Cu2Mg11S12 (space group P-3m1) was studied in DD-r²SCANH with spin-orbit coupling, where its theoretical band gap equals 3.8 eV.
tetragonal Zn4SiP4 (space group No. 115) was studied in r²SCAN, where its theoretical band gap equals 0.0 eV.
Within HSE, tetragonal Tl7Ca2Cd12Te9F17 (space group No. 115) is found to have a theoretical band gap of 1.9 eV.
Within r²SCAN, tetragonal Mn2Fe3Si (space group No. 99) is found to have a theoretical band gap of 0.0 eV.
Within HSE, monoclinic In4GaN5 (space group No. 4) is found to have a theoretical band gap of 0.9 eV. In the lab, Ga0.2In0.8N (alloy, P63mc) shows a band gap of 0.98 eV (film, 10 K, photoluminescence).
HfNi2Si2 (space group I4/mmm) was studied in GGA-PBEsol, where its theoretical band gap equals 0.0 eV.
tetragonal Hf6ZrSnO16 (space group No. 111) was studied in G0W0 with spin-orbit coupling, where its theoretical band gap equals 6.7 eV.
Within r²SCAN, tetragonal RbScSiO4 (space group No. 82) is found to have a theoretical band gap of 4.9 eV.